First-principles data

Crystal; Space group; Case; lab value; Functional; Remark; Result
hexagonal LaPd2Zn; P6_3/mmc; (10-10)-oriented surface, 7.6 Å film; -; r2SCAN meta-GGA; doubtful: it includes the strain energy of another functional's geometry; specific surface energy 1.49 J/m2
orthorhombic TiVO4; Cmmm; (010)-oriented surface, 9.7 Å film; -; PET-OMat-S (machine-learned potential); -; specific surface energy 0.58 J/m2
monoclinic Ge5C3; Cm; (010)-oriented surface, 5.0 Å film; -; DFT (PBEsol); -; "average distance from each atom to its closest neighbor 1.882 Å; film thickness (nucleus to nucleus) 4.685 Å; closest atom–atom distance 1.325 Å"
trigonal Nb2WCN2; P3m1; P_C defect, 1 in 4; -; DFT (PBE); -; substitutional energy 1.09 eV
rhombohedral Ge3Si3N8; R3; Ge_Si^× defect, 28-atom cell, from the pure elements; -; PET-OMat-S+D3(BJ) (machine-learned potential); -; formation energy 2.34 eV
4H-carborundum; P6_3mc; (10-10)-oriented surface, 8.0 Å film, hydrogen-capped; -; BLYP; -; CBM depth below vacuum 1.86 eV
In6Se5S; Cm; sheet, 2 layers; -; PBE+D3(BJ); -; "average distance from each atom to its closest neighbor 2.630 Å; thickness excluding van der Waals radii 13.71 Å; average layer spacing d_avg 8.286 Å"
orthorhombic Au2CuSn3; Cmc2_1; -; -; DFT (PBEsol); -; E_f -0.08 eV per atom
orthorhombic VTaNbC3; Imm2; -; -; DFT (PBE); -; cell volume per atom 10.6 Å3/atom
rhombohedral Zr2IrAuSn2; R3m; (11-20)-oriented surface, 4.5 Å film; -; HSE06@PBE; doubtful: the step to a band edge, which was taken from another method's bands, may not hold here; calculated direct gap Eg,dir 0.602 eV
orthorhombic PdNiGeSi; Pmn2_1; (100)-oriented surface, 10.0 Å film; -; r2SCAN meta-GGA; -; DOS near EF (about ±0.2 eV) 0.356 states/eV per atom
Si2CGe; P3m1; (11-20) surface, 5.2 Å film; -; DFT (PBE); -; specific surface energy 0.58 J/m2
monoclinic Ti2GeSi3; C2; (100)-oriented surface, 6.4 Å film; -; DFT (PBE); -; work function Φ 4.23 eV
orthorhombic InAg2Sb; Pmm2; -; -; r2SCAN meta-GGA; -; cell volume per atom 22.1 Å3/atom
A-type lanthanum sesquioxide; -; Ce_La defect, 1 in 12; -; DFT (PBEsol); -; "cell parameter a 3.903 Å; lattice parameter c 6.035 Å; mean distance between the dopant and its 7 nearest neighbours 2.470 Å; ΔV_atom/V_atom -0.504 %"
Sn2Pb2SeS3; I4/mmm; -; -; DFT (PBEsol); -; "density ρ 6.747 g/cm³; average distance from each atom to its closest neighbor 2.916 Å; cell parameter a 5.878 Å; lattice parameter c 11.78 Å; average distance between Se and its 6 nearest neighbours 2.964 Å; average distance between S and its 6 nearest neighbours 2.934 Å"
CuPt-ordered GaAlAs2; -; (11-20)-oriented surface, 8.0 Å film; -; GLLB-SC; -; calculated band gap 2.02 eV
rhombohedral Y3Sc4N7; R3m; Pb_Sc defect (site 2 of 4), 1 in 12; -; r2SCAN+rVV10; doubtful: the moment doesn't fit the electron count, so bands are partly filled on this k-mesh; "calculated largest Eg near the Fermi energy 0.553 eV; calculated occupied-unoccupied gap 0.000 eV"
monoclinic TiIrBr6; C2; sheet, 1 layer; -; PBE+D3(BJ); -; magnetization M 0.12 μ_B/atom
tetragonal Pd4Se; P-42_1c; (001)-oriented surface, 5.6 Å film; -; r2SCAN meta-GGA; doubtful: it includes the strain energy of another functional's geometry; specific surface energy 1.03 J/m2
tetragonal Ge2Si; I4/mmm; -; -; rev-vdW-DF2; doubtful: the k-mesh, or the interpolation on it, may be too coarse; "DOS near EF (about ±0.2 eV) 0.442 states/eV per atom; average Fermi velocity 11.06 10⁵ m/s"
hexagonal vanadium disilicide; -; (0001)-oriented surface, 12.6 Å film; VSi2 (P6222): work function = 3.2 eV (298 K); BLYP; -; work function Φ 3.57 eV
orthorhombic PbGeSSe; Pmn2_1; (110)-oriented surface, 7.6 Å film; -; DFT (PBEsol); -; calculated direct gap Eg,dir 0.942 eV
rhombohedral Sb2SeTe2; R-3m; sheet, 3 layers; -; PBE+D3(BJ); doubtful; CBM depth below vacuum 4.16 eV
rhombohedral GaAlAsBi; R3m; (11-20)-oriented surface, 10.8 Å film; -; DFT-LDA; -; calculated band gap 0.20 eV
orthorhombic PbBr2 (plumbous bromide); Cmce; sheet, 3 layers; bulk PbBr2 (Pnma): optical gap = 3.93 eV (8 K, two-photon excitation spectroscopy); LAK; -; calculated direct gap Eg,dir 3.272 eV
orthorhombic magnesium silicon nitride; -; (100)-oriented surface, 7.9 Å film; -; PBE+D3; -; E_vac − E_VBM 4.87 eV
Ge5Si; P21; neutral Ge-on-Si antisite, 24-atom cell, Ge-rich; -; optB88-vdW; doubtful: it includes the strain energy of another functional's geometry; formation energy 0.20 eV
rhombohedral Mg2SSe; R-3m; (11-20)-oriented surface, 9.4 Å film; -; DFT (PBE); doubtful: it includes the strain energy of another functional's geometry; specific surface energy 0.80 J/m2
MgZn2O3; I-4m2; -; MgZn2O3 (alloy, P63mc): band gap = 3.99 eV (film, optical transmission); HSE06@PBE; -; "calculated largest Eg near the Fermi energy 3.243 eV; calculated occupied-unoccupied gap 3.243 eV"
Sn2GeBi3Sb3Se12; -; sheet; -; DFT (PBEsol); -; E_f -0.29 eV per atom
NbWS3Te; P3m1; Se substituting for S (site 1 of 3), 1 in 12; -; DFT (PBEsol); doubtful: it includes the strain energy of another functional's geometry; substitutional energy 0.67 eV